Calculations on γ-GaSe (R3m) with rev-vdW-DF2 yield an enthalpy of formation of -0.57 eV per atom. Experiment gives GaSe (phase not stated) a formation enthalpy of -0.759 eV/atom (298 K, combustion calorimetry).
With PBEsol+SOC, we obtain for Fe3As2 (P-3m1) an average DOS within approximately ±0.2 eV of the Fermi level of 1.088 states/eV per atom, a maximum spin magnetic moment on a single atom of 0.934 μ_B and a largest orbital moment magnitude on any atom of 0.031 μ_B.
Calculations on TaRhNiMn (I-4m2) with MACE-MPA-0 (machine-learned potential) (remark: not the ground state) yield an enthalpy of formation of -0.30 eV per atom.
With r²SCAN, we obtain for AlLuO8Ta2 (No. 44) an electron effective mass m* of 0.95 m_0.
With HSE06, we obtain for Ta2VMoC4 (R3m) a calculated band gap of 0.00 eV.
Calculations on BaLu2O3 (P-3m1) with AM05 yield a volume per atom of 15.0 Å3/atom.
Calculations on AgCd2Fe (No. 123) (under biaxial strain of +2% in the (001) plane) with HSE06 (remark: doubtful) yield a strain energy of 2.493 meV per atom and a mean in-plane stress (negative in compression) of 1.187 GPa.
Calculations on F6MnPt (No. 148) (+2% axial strain in the [11-20] direction) with HISS yield a volume per atom of 14.5 Å3/atom. Experiment gives unstrained F6MnPt (R-3) a volume of 13.30 Å³/atom (diffraction).